Sn3As4 (space group P-43m, No. 215), under an applied pressure of 3 GPa by B3PW91 → calculated band gap Eg 1.51 eV
Pd4AuCuSn2 (space group Pmmm, No. 47), biaxially strained by -4.5% in the (001) plane by LDA → calculated band gap Eg 0.00 eV
AgCuIn2S4 (space group P1, No. 1) by HSEsol → calculated band gap Eg 0.46 eV
ReSnTeS2Se (space group Cm, No. 8), biaxially strained by -3% in the (010) plane by PBEsol → calculated band gap Eg 0.00 eV
Cd4HgTe2Se3 (space group Cm, No. 8) by B1WC → calculated band gap Eg 0.59 eV
Fe3CoPt4Ni4 (space group Pmm2, No. 25), +3.6% [001]/[100] shear strain by PBEsol → calculated band gap Eg 0.00 eV
InAl3N2As2 (space group Cm, No. 8), under an applied pressure of 1.5 GPa by mBEEF → calculated band gap Eg 0.00 eV
NbSi2O6 (space group P-31m, No. 162), ε = +1.5% along [0001], all other strain components zero by SCAN+rVV10 → calculated band gap Eg 0.00 eV
C6H10INO2 (space group P-1, No. 2), under an applied pressure of 4 GPa by LDA → calculated band gap Eg 3.52 eV
Si3N (space group Cmmm), at 3 GPa by r2SCAN → calculated band gap Eg 0.00 eV
Li2LaSi2 (space group P4/mmm, No. 123) by HSE06 → calculated band gap Eg 0.00 eV
MgAuSn2 (space group Cmcm, No. 63) by HSEsol → calculated band gap Eg 0.00 eV
TaV2Ge2 (space group P4/mbm), +2% uniaxial strain along [100], other dimensions held by LDA → calculated band gap Eg 0.00 eV
ordered Ga0.375Al0.625As (space group Cm, No. 8), under uniaxial strain of +0.75% in the [001] direction by WC → calculated band gap Eg 1.04 eV
KInMo2O8 (space group P-3m1) by RS-DDH → calculated band gap Eg 7.25 eV
WVTe4 (space group Cm, No. 8) by HSE06 → calculated band gap Eg 0.00 eV
InGaS3 (space group P61, No. 169), biaxially strained by +2% in the (0001) plane by TASK → calculated band gap Eg 3.49 eV; vs lab value: unstrained InGaS3 (P61): band gap = 2.73 eV (imaging spectroscopic ellipsometry)
NbW3S7Te (space group P3m1, No. 156) by rVV10 → calculated band gap Eg 0.00 eV
BiCrCl6 (space group C2, No. 5) by PBEsol+DMFT → calculated band gap Eg 2.02 eV
Cd2NF (space group Fd-3m, No. 227), fixed Ca2NF cell by HSE06 → calculated band gap Eg 0.00 eV; vs lab value: unstrained Cd2NF (alloy, Fm-3m): optical gap = 2.48 eV (298 K, UV-vis diffuse reflectance)
BaFePdP2 (space group F222, No. 22), fixed BaFeNiP2 cell by PBEsol+DMFT → calculated band gap Eg 0.00 eV
PdGa5 (space group I4/mcm, No. 140), +2.25% [110]/[001] shear strain by MVS → calculated band gap Eg 0.00 eV; vs lab value: unstrained PdGa5 (I4/mcm): band gap = 0 eV (a metal, no gap)
AuGe4CdSb4 (space group P2, No. 3), under an applied pressure of 3 GPa by PBEsol → calculated band gap Eg 0.00 eV
C6Br6 (space group P21/c) by TPSSh → calculated band gap Eg 3.17 eV
Pt4Ni4Ga (space group I4/mmm, No. 139) by HSE06 → calculated band gap Eg 0.00 eV
SrCuCl4 (space group I4/mcm, No. 140) by r2SCAN → calculated band gap Eg 0.73 eV
NaLiSn2Cl6 (space group R3, No. 146) by HSE06 → calculated band gap Eg 4.02 eV
Mg2Ir4InGe3 (space group P-4m2, No. 115) by HSE06 → calculated band gap Eg 0.00 eV
Mo4WAl (space group C2/m, No. 12), biaxially strained by -1% in the (001) plane by HSE06 → calculated band gap Eg 0.00 eV
ZrSn2S2Se4 (space group Cm), at 1 GPa by ωB97X → calculated band gap Eg 5.20 eV
ScAgTiSe4 (space group Imma, No. 74), fixed ScAgZrSe4 cell by HSE06 → calculated band gap Eg 0.65 eV
SrMg6Al2 (space group P4/mmm), +0.75% biaxial strain in the (001) plane by HSE06 → calculated band gap Eg 0.00 eV